Calculated properties

Experiment gives ZnS (F-43m) a volume of 20.51 Å³/atom (diffraction). Calculations on zinc-blende ZnS with PBE+SOC yield an atomic volume of 20.7 Å^3/atom.